Crystal & Symmetry & measured & Theory & Remark & Result \\
\hline
BiAlO$_3$ & Cm & - & HSE06 & - & calculated bandgap 3.2 eV \\
Ti$_4$Al$_2$N(01$\bar{1}$2) slab & P$\bar{3}$m1 & - & r²SCAN & - & electron work function 3.9 eV \\
Mg2Cr5C3 & R-3m & - & r²SCAN & - & calculated bandgap 0.0 eV \\
Li$_2$Mg$_2$Rh$_2$B & I4/mmm & - & r²SCAN & - & density 3.94 g/cc; energy relative to competing phases 80 meV/atom; cohesive energy E$_c$ 3.72 eV per atom; DOS at the Fermi level 0.23 per eV per atom \\
fergusonite lanthanum niobate & C2/c & volume 13.85 Å³/atom (diffraction) & PBEsol & - & average volume per atom 14 Å^3/atom \\
Ga$_2$Al$_4$O$_7$ & P$\bar{3}$ & - & r²SCAN & - & net magnetic moment μ 0.0 Bohr magnetons per atom \\
TaPd$_2$Se$_4$ & Pnnm & - & r²SCAN+rVV10 & - & net magnetic moment μ 0.0 Bohr magnetons per atom \\
D8m pentatungsten trisilicide & - & - & r²SCAN & - & DOS asymmetry about the Fermi level (excess of states just below over just above) -27 %; lesser of the two DOS values on either side of the Fermi level 0.39 per eV per atom \\
Ce$_3$EuErN$_5$ & Cm & - & r²SCAN & 4f moments left out; the magnetic order is undecided & highest magnetic moment on any atom 6.48 μ_B; volume magnetization μ$_{0M}$ 0.62 T; abs(P(E$_F$)) 79 %; energetic preference for ferromagnetism over the lowest-lying alternative ordering 3 meV per magnetic atom \\
Sc$_4$CoPd$_3$Bi$_4$ & P$\bar{4}$3m & - & r²SCAN+rVV10 & the magnetic order is undecided & net magnetic moment μ 0.0 Bohr magnetons per atom \\
CuCdO$_2$ & P2$_1$/m & - & r²SCAN+U & - & density 6.83 g/cc; energy relative to competing phases 82 meV/atom \\
Y$_2$MgAl$_4$TiO$_{12}$ & Pm & - & AFQMC on the volume (with the RPA's size correction) & - & V$_{AFQMC}$ 9.58 Å^3/atom; ΔV/V (AFQMC − DFT) 0.2 %; bulk modulus K calculated with AFQMC 210 GPa \\